PW91 gives ordered Ge0.5Si0.5O2 [P2_1] a calculated lowest direct band-gap energy E_dir of 3.890 eV.

PBE+D3(BJ) predicts that a sheet of WMo2S6 [Cm] (1 layer) has a calculated lowest direct band-gap energy E_dir of 1.802 eV.

When NaBiS2 (alloy, Fm-3m) is measured, the band gap is 1.4 eV (nanostructure, optical absorption). DFT-PBE predicts that NaBiS2 [Fdd2] has a calculated lowest direct band-gap energy E_dir of 1.295 eV.

DFT-PBEsol predicts that AlNO4 [P2_1] has a calculated lowest direct band-gap energy E_dir of 5.644 eV.

HSE06@PBE predicts that HfGeO4(100) [I-4m2] (3.9 Å slab) has a calculated lowest direct band-gap energy E_dir of 4.922 eV.

rVV10 predicts that a sheet of WMoO6 [Pm] (2 layers) has a calculated lowest direct band-gap energy E_dir of 1.743 eV.

Measurements on TiO2 (Pbca) find a band gap of 3.0 eV (brookite). hybrid DFT (HSE06) gives brookite (TiO2) a calculated lowest direct band-gap energy E_dir of 3.895 eV.

In experiments on bulk AlP (zincblende, F-43m), the smallest direct gap is 3.62 eV (298 K). HSE06@PBE gives zinc-blende AlP(110) [F-43m] (3.9 Å slab) a calculated lowest direct band-gap energy E_dir of 3.251 eV.